First-principles data

According to rigid-ion Morse (force field), monoclinic Sn<sub>2</sub>GeSiO<sub>8</sub> (space group P2/m, no. 10) (-3% biaxial strain parallel to (001)) has a volume per atom of 10 Å^3/atom.

At the r2SCAN meta-GGA level, Ru5Pt (space group Pmmn) shows a calculated energy gap of 0.0 eV.

At the GGA-PBE level, orthorhombic Ti<sub>3</sub>ZrSr<sub>4</sub>O<sub>12</sub> (space group Pmmm, no. 47) (at 6 gigapascals) shows a harmonic mean of the directional hole effective masses of 1.236 mₑ.

At the r2SCAN meta-GGA level, trigonal W<sub>3</sub>Zr<sub>2</sub>NbN<sub>6</sub> (space group P3m1, no. 156) shows a formation energy of -0.7 eV per atom.

At the GGA-PBEsol level, tetragonal Ti<sub>2</sub>BiLaO<sub>6</sub> (space group P4/mmm, no. 123) (at 8 gigapascals) shows a calculated energy gap of 0.0 eV.

At the DFT-LDA level, monoclinic InAg (space group C2/m, no. 12) (-3.6% biaxial strain parallel to (001)) shows a DOS within ~0.2 eV of E<sub>F</sub> of 0.297 states/eV per atom and a mean Fermi velocity ⟨v<sub>F</sub>⟩ of 12.34 10⁵ m/s.

According to PW91, NbMnB2 (space group Amm2) (no spin) has a DOS within ~0.4 eV of E<sub>F</sub> of 0.866 states/eV per atom.

According to DFT-LDA, tetragonal Sn<sub>4</sub>Ag<sub>3</sub> (space group I4/mmm, no. 139) (remark: doubtful: it includes the strain energy of another functional's geometry) has a formation energy of 0.0 eV per atom.

According to GGA-PBE, tetragonal GaCa<sub>2</sub>SbO<sub>6</sub> (space group P4/mmm, no. 123) has a volume per atom of 12 Å^3/atom.

According to BLYP, B2 AlCo (space group Pm-3m, no. 221) has a DOS within ~0.2 eV of E<sub>F</sub> of 0.479 states/eV per atom.

At the r2SCAN meta-GGA level, cubic perovskite RuBaO<sub>3</sub> (space group Pm-3m, no. 221) (remark: doubtful) shows a magnetic moment of 0.5 Bohr magnetons per atom. As measured, it has a saturation moment per atom of 0.16 μB (3C cubic perovskite).

According to GGA-PBE, cubic MoTeBr (space group F-43m, no. 216) has an effective mass of electrons of 0.87 mₑ.